Calculated properties

Calculations on tetragonal ordered RuGe0.5Si0.5 (P4/mmm, no. 123) (-2% biaxial strain in the (110) plane) with MACE-MPA-0 (machine-learned potential) yield a volume per atom of 13.0 Å^3/atom.
Calculations on CsKI2 (R-3m) (at 2 GPa) with DFT-PBE yield a volume per atom of 45.7 Å^3/atom.
With MACE-MPA-0 (machine-learned potential), we obtain for tetragonal Ta2ZrN3 (I4/mmm, no. 139) a volume per atom of 11.5 Å^3/atom.
Calculations on tetragonal AlCuPt2 (P4/mmm, no. 123) with DFT-PBE yield a volume per atom of 14.2 Å^3/atom.
Calculations on rock-salt InN (at 6 GPa) with GFN1-xTB (tight binding) yield a volume per atom of 13.7 Å^3/atom. As measured, InN (P63mc) at ambient pressure has a volume of 15.39 Å³/atom (diffraction).
Calculations on trigonal InB5N6 (P3m1, no. 156) with r²SCAN+D3(BJ)-ATM+SOC yield a volume per atom of 10.7 Å^3/atom.
With DFT-PBEsol, we obtain for Mn3Co2NiGe6 (Cmmm) a volume per atom of 13.9 Å^3/atom.
Calculations on orthorhombic Cr2OSI2 (Pmm2, no. 25) with rev-vdW-DF2 yield a volume per atom of 22.9 Å^3/atom.
With rev-vdW-DF2, we obtain for GaBNAs (P3m1) a volume per atom of 14.4 Å^3/atom.
Calculations on Sn2GeC (P-4m2) (+2% biaxial strain in the (001) plane) with DFT-PBE yield a volume per atom of 23.0 Å^3/atom.
Calculations on trigonal Pb2Cu5O6 (P-31m, no. 162) with DFT-PBE yield a volume per atom of 14.0 Å^3/atom.
With PET-OMat-S (machine-learned potential), we obtain for trigonal CrAuTe2 (P-3m1, no. 164) (-2% biaxial strain in the (11-20) plane) a volume per atom of 23.4 Å^3/atom.
With DFT (LDA), we obtain for ScInYN3 (C2/m) a volume per atom of 12.4 Å^3/atom.
With rigid-ion Morse (force field), we obtain for tetragonal Zr3Ge2O10 (I4/mmm, no. 139) (at 1.5 GPa) a volume per atom of 10.2 Å^3/atom.
With PET-MAD-S 1.6+D3(BJ) (machine-learned potential), we obtain for monoclinic ScB7N8 (Cm, no. 8) a volume per atom of 9.4 Å^3/atom.
Calculations on orthorhombic W3Nb2 (Fmmm, no. 69) (+1.5% biaxial strain in the (001) plane) with AM05 yield a volume per atom of 16.6 Å^3/atom.
Calculations on hexagonal Pd10LaNa (P6/mmm, no. 191) with DFT-PBE yield a volume per atom of 18.7 Å^3/atom.
Calculations on Al5P3As2 (I-4m2) (-0.75% biaxial strain in the (110) plane) with PET-OMat-S+D3(BJ) (machine-learned potential) yield a volume per atom of 21.1 Å^3/atom.
With MACE-MPA-0 (machine-learned potential), we obtain for Fe2Co4InAl (R-3m) a volume per atom of 12.5 Å^3/atom.
Calculations on tetragonal Zr3Hf4C3N4 (I4mm, no. 107) with DFT-PBE yield a volume per atom of 12.3 Å^3/atom.
Calculations on tetragonal IrAl2 (P4/mmm, no. 123) with MACE-MPA-0 (machine-learned potential) yield a volume per atom of 17.0 Å^3/atom.
With MEAM (force field), we obtain for Mn2FeCo (Pmmm) (remark: doubtful: it relaxed to a cell whose proportions differ from the given one's by over 8%) a volume per atom of 11.8 Å^3/atom.
Calculations on orthorhombic Pt5Pd4Fe2Mn (Pmm2, no. 25) with SevenNet-l3i5 (machine-learned potential) yield a volume per atom of 15.0 Å^3/atom.
With PET-OMat-S (machine-learned potential), we obtain for hexagonal ordered Hf0.5Zr0.5Ni3 (P-6m2, no. 187) (-0.5% biaxial strain in the (10-10) plane) a volume per atom of 12.9 Å^3/atom.
Calculations on hexagonal Zn2Th (P6/mmm, no. 191) with DFT-r2SCAN yield a volume per atom of 21.5 Å^3/atom. When it is measured, the volume is 21.71 Å³/atom (diffraction).
Calculations on LuF3 (P-3m1) with DFT (LDA) yield a volume per atom of 13.2 Å^3/atom.
Calculations on In3PAs2 (C222) with DFT-PBEsol yield a volume per atom of 27.1 Å^3/atom.
With PET-OMat-S (machine-learned potential), we obtain for rhombohedral Ti2CN (R-3m, no. 166) (+0.75% biaxial strain in the (0001) plane) a volume per atom of 10.0 Å^3/atom.
With MACE-MPA-0 (machine-learned potential), we obtain for RuO2 (I41/amd) a volume per atom of 12.5 Å^3/atom. Experimentally, RuO2 (P42/mnm) has a volume of 10.45 Å³/atom (diffraction).
Calculations on LuEu2Ni7C2 (P63/mmc) with PBE+U yield a volume per atom of 13.6 Å^3/atom.
With DFT-PBEsol, we obtain for rhombohedral NiMo6S8 (R-3, no. 148) (at 4 GPa) a volume per atom of 16.3 Å^3/atom.
Calculations on trigonal AlGaNAs (P3m1, no. 156) with PET-OMAD-S (machine-learned potential) yield a volume per atom of 16.3 Å^3/atom.